First-principles data

Eu2IF3 (space group P63/mmc) | r2SCAN+rVV10 | magnetization M: 2.33 Bohr magnetons per atom
ZnNiMnO4 (space group Imma), start: r²SCAN | spin-polarised G0W0 from r2SCAN | energy of the lowest unoccupied d state above the CBM (G0W0 from r2SCAN): 0.00 eV
ThOTe (space group P4/nmm) | r2SCANh | volume: 24.3 Å³ per atom [experiment: volume 21.47 Å³/atom (diffraction)]
HfZr2O6 (space group C2/c) | DFT (r2SCAN) | volume: 11.2 Å³ per atom
LaRhPb (space group P-62m) | DFT (r2SCAN) | volume: 24.0 Å³ per atom
Rb2NiPdF6 (space group P4/mmm) | r2SCAN linear response | spin-wave bandwidth (linear response): 335 meV | θ_CW (linear response): -626 K | spin-wave velocity (linear response): 68.8 km s⁻¹
AlV2BO8 (space group I-4) | DFT (r2SCAN) | density: 2.21 g/cm³ | decomposition energy (negative if stable): 32 meV/atom | E_coh: 6.11 eV/atom
Co2TeO6 (space group P-31c) | r2SCAN+U | E_form: -1.13 eV/atom